First-principles data

crystal; space group; expt.; method; remark; volume [Å³ per atom]
monoclinic Fe4Si5Ge3; C2; -; PET-OMat-S (machine-learned potential); -; 16
Cu2InAlS3Te; P1; -; HSE06; -; 22
tetragonal TlAlPo2; I4/mcm; -; GGA-PBEsol; -; 32
tetragonal HgMoNiIr; I4/mmm; -; SG4; -; 15
monoclinic In2Ga3P2Sb3; Cm; -; GGA-PBEsol; -; 27
CrTe2I; C2/m; -; MACE-MPA-0+D3(BJ) (machine-learned potential); doubtful: it relaxed to a cell whose proportions differ from the given one's by over 8%; 30
MgSbSe3; R-3; -; rev-vdW-DF2; -; 27
SrCa4Bi2O2; Pmm2; -; GGA-PBEsol; -; 25
cubic FeCo3N4; P-43m; -; LDA; -; 9
tetragonal Ru3Al5; P4/mmm; -; GGA-PBEsol; -; 14
MnP-type ZrTe; -; volume = 24.20 Å³/atom (293 K, diffraction); vdW-DF-cx; -; 24
tetragonal InGaAs2; P4/mmm; -; LDA; -; 20
tetragonal Ca4Ru4B3C; I4mm; -; HISS; -; 21
rhombohedral Ni2AgSn4; R-3m; -; r2SCAN+rVV10; -; 20
rhombohedral SiP; R3m; SiP (Cmc21): volume = 20.64 Å³/atom (293 K, diffraction); r2SCAN+D3(BJ); -; 20
monoclinic SrCu; C2/m; -; PET-MAD-S 1.6 (machine-learned potential); -; 31
CmCdO2; P4/mmm; -; PBEsol+U; -; 15
Ti2Ni3; Cmcm; -; r²SCAN; -; 13
monoclinic Ca2YO3; C2/m; -; HSE06; -; 14
CaTiN2; Pmmn; volume = 13.41 Å³/atom (293 K, diffraction); PET-OMAD-S (machine-learned potential); -; 13
rhombohedral Au2AgZn4; R-3m; -; r2SCAN+SOC; -; 16
Sc3IrO; R-3c; -; r²SCAN; -; 16
zinc-blende MgSe; -; -; MS1; -; 27
hexagonal Ta2Mn3Si; P63/mmc; -; GGA-PBEsol; -; 13